First-principles data

1. MgZrRu₄ (#216), +1% biaxial strain in the (001) plane: r²SCAN+D3(BJ)-ATM electronic DOS in a window of about ±0.2 eV centered on the Fermi energy 1.057 states/eV per atom, strain energy 1.272 meV/atom, average of the two in-plane principal stresses (tension taken as positive) 1.318 GPa
2. InAl₂NP₂ (#119), -1.5% uniaxial strain along [001]: r2SCAN meta-GGA calculated minimum direct energy gap 0.813 eV
3. strontium hexafluorogermanate (SrGeF₆) (#225): HSE06 hybrid DFT atomic volume 19 Å3/atom
4. Mg3CdSe4 (R-3m): PET-OMAD-S (machine-learned potential) orientation-averaged phonon thermal conductivity at 300 K 2.006 W/mK, 300 K lattice thermal conductivity (LTC) transverse to the c axis 2.025 W/mK, lattice thermal conductivity in the c direction at 300 K 1.971 W/mK, isotopically pure lattice thermal conductivity κ_pure at 300 K, averaged over x, y and z 2.025 W/mK
5. cobalt thiogallate (CoGa₂S₄) (#82): r²SCAN+rVV10 (remark: doubtful: it includes the strain energy of another functional's geometry) E_form -0.8 eV atom⁻¹
6. Y2AgO2 (Fmmm): HISS atomic volume 18 Å3/atom
7. Mg₄Se₃Te (#8), +1% uniaxial strain along [010]: mBJ calculated minimum direct energy gap 3.288 eV
8. KBiSe₂ (#160), at 4.5 GPa: DFT-LDA atomic volume 26 Å3/atom; vs lab value: KBiSe2 (R-3m) at ambient pressure: volume = 30.22 Å³/atom (298 K, diffraction)
9. In₄NP₃ (#160): BEEF-vdW (remark: doubtful: the average over energy may be far from the value at the Fermi level itself, and can even change the other way) electronic DOS in a window of about ±0.2 eV centered on the Fermi energy 0.059 states/eV per atom
10. AgHg2GaTe4 (I-42m), +2.4% biaxial strain in the (001) plane: BEEF-vdW atomic volume 36 Å3/atom
11. InAl2BSb4 (Amm2): PET-MAD-S 1.6 (machine-learned potential) (remark: metallic, and in good metals electrons carry most of the heat; the lattice part leaves out scattering by electrons, so may be too high) lowest optical phonon frequency at Γ (imaginary shown as negative) 34.47 cm-1, orientation-averaged phonon thermal conductivity at 300 K 12.69 W/mK, isotopically pure lattice thermal conductivity κ_pure at 300 K, averaged over x, y and z 12.92 W/mK
12. palladium (Pd) (#225): WC atomic volume 15 Å3/atom; vs lab value: volume = 14.75 Å³/atom (diffraction)
13. CsAg₂YCl₆ (#148): evGW@r²SCAN calculated Eg 6.5 eV
14. Heusler TiCo₂Al (#225), -1% uniaxial strain along [110]: DFT (PBEsol) electronic DOS in a window of about ±0.2 eV centered on the Fermi energy 0.500 states/eV per atom, avg. Fermi velocity vF 2.954 10⁵ m/s, degree of spin polarisation around EF 55.10 %, maximum local spin moment 0.568 Bohr magnetons, strain energy 1.069 meV/atom, uniaxial stress (tension positive) -2.776 GPa; vs lab value: unstrained TiCo2Al (Fm-3m): ordered moment = 0.35 μB (for Co)
15. K₂Na₂Mg₃ZnP₄ (#42): DFT (PBEsol) E_form -0.6 eV atom⁻¹
16. Ti₂TaMo₃ (#99): HSE06 hybrid DFT lowest optical phonon frequency at Γ (imaginary shown as negative) -35.44 cm-1